First-principles data

crystal, symmetry, case, experiment, method, "calculated direct gap Eg,dir [eV]"
ZrTiO4 (zirconium titanium oxide), P2/c, "(0 0 1) surface, film thickness 10.2 Å", "bulk ZrTiO4 (alloy, Pbcn): band gap = 3.65 eV (diffuse reflectance at room temperature)", PBEsol, 2.317
ScPO4, I-4, -, -, PBE0, 7.461
HfZrS4 (hafnium zirconium sulfide), C2/m, -, -, HSE06@PBE, 1.680
Na3In2CoO6 (sodium indium cobalt oxide), C2/m, "(0 1 0) surface, film thickness 9.4 Å", -, HSE06, 2.929
AgLiCl2, R-3m, -, -, PBEsol, 2.895
tetragonal ZrO2, -, -, "ZrO2 (tetragonal, P42/nmc): smallest direct gap = 5.87 eV (film, nanostructure, 5 nm layers in Al2O3 nanolaminate, Al2O3 absorption subtracted, optical transmission and reflection)", HSE06@PBE, 6.157
ZrHf3O8 (zirconium hafnium oxide), Cmmm, "(0 1 0) surface, film thickness 10.4 Å", -, PBE, 2.840
CuPt-ordered GaAlAs2(11-20) surface, -, film thickness 8.1 Å, -, HSE06@PBE, 2.008